Calculated properties

When orthorhombic CO8Si2Sn (Immm, #71) is calculated with PBE, the formation energy is -1.3 eV atom⁻¹. We ran PET-MAD-S 1.6+D3(BJ) (machine-learned potential) on zinc-blende scandium nitride (F-43m, #216) and found that its average volume per atom is 14 Å³/atom. In experiments on ScN (Fm-3m), the volume is 10.94 Å³/atom (diffraction). We ran PBEsol on cubic GePb (F-43m, #216) and found that its DOS within ~0.2 eV of E_F is 0.177 states/eV per atom and its average Fermi velocity is 8.195 10⁵ m/s. When K5NaS3 (P-62m) is calculated with PBE, the effective mass of electrons is 0.32 m₀.